DFT results

Q: What does PBE give for SrRuO3 in I4/mcm?
A: The lattice constant a is 5.562 Å, the lattice constant c is 8.032 Å, the density is 6.327 g/cm³ and the mean distance to the nearest neighbour is 2.115 Å.
In experiments on SrRuO3 (orthorhombic perovskite, Pnma), the density is 6518 kg/m³.

Task: estimate the PBEsol result for wurtzite MgTe (-2% biaxial strain in the (11-20) plane).
Answer: energy relative to the unstrained cell 3.899 meV/atom and mean in-plane stress, positive in tension -0.881 GPa

Task: estimate the PBEsol result for In4Au in No. 139.
Answer: energy of formation -0.1 eV per atom

Task: estimate the LDA result for Ga2Co3Mn3 in No. 115.
Answer: computed band gap 0.0 eV

Q: What does WC give for ordered Ge0.25Si0.75 in No. 115?
A: The bulk modulus is 85 GPa.

Task: estimate the PBEsol result for TiSrO3 in No. 99 (at 20 GPa).
Answer: change in volume -8.632 %

Q: What does r²SCAN give for ScLaO3 in No. 156 (at 3 GPa)?
A: The volume is 14 Å³ per atom.
As measured, ScLaO3 (Pnma) at ambient pressure has a volume of 13.31 Å³/atom (diffraction).

Task: estimate the MACE-MPA-0 (machine-learned potential) result for Zn3Ca2O5 in No. 71 (at 4 GPa).
Answer: volume 12 Å³ per atom